Formula & Space group & lab value & Functional & Result \\
\hline
P$_2$TeSe$_6$ & R3 & - & r²SCAN+rVV10 & bulk modulus B 20 GPa \\
La2Au4Zn3Al & P-4m2 & - & r²SCAN & mean Bader effective charge Q$_B$ of La 1.65 e; mean Bader effective charge Q$_B$ of Au -1.39 e; mean Bader effective charge Q$_B$ of Zn 0.25 e; mean Bader effective charge Q$_B$ of Al 1.51 e \\
NiCsH$_3$ & P6$_3$/mmc & - & r²SCAN & average electron effective mass 1.10 m0 \\
BeCa$_2$P$_2$ & Cmc2$_1$ & - & r²SCAN & average electron effective mass 0.54 m0 \\
TlBa2TaO6 & I4/m & - & r²SCAN & mean Bader effective charge Q$_B$ of Tl 1.66 e; mean Bader effective charge Q$_B$ of Ba 1.60 e; mean Bader effective charge Q$_B$ of Ta 2.98 e; mean Bader effective charge Q$_B$ of O -1.31 e \\
CrFeO$_3$ & R$\bar{3}$ & CrFeO3 (alloy, R-3c): band gap = 1.67 eV (diffuse reflectance at room temperature) & HSE & calculated minimum direct band gap 2.82 eV \\
PtHfSc & Pnma & - & r²SCAN & interband imaginary permittivity ε″ at 0.5 eV 34; interband imaginary permittivity ε″ at 0.75 eV 22; interband imaginary permittivity ε″ at 1 eV 22; interband imaginary permittivity ε″ at 1.25 eV 21; interband imaginary permittivity ε″ at 1.5 eV 20; interband imaginary permittivity ε″ at 2 eV 17 \\
NiAuF6 & C2/c & - & r²SCAN+U & Ni 3d electron count per atom (filled states) 8.1; centroid of the occupied Ni 3d PDOS (E$_{VBM}$ = 0) -2.37 eV; Au 5d electron count per atom (filled states) 8.3; centroid of the occupied Au 5d PDOS (E$_{VBM}$ = 0) -4.65 eV; F 2p electron count per atom (filled states) 5.6; centroid of the occupied F 2p PDOS (E$_{VBM}$ = 0) -3.54 eV \\